In the lab, UO3 (Pm-3m) shows a volume of 18.06 Å³/atom (diffraction).
Task: estimate the DFT-HSE06 result for β-UO₃.
Answer: volume 15.5 Å³ per atom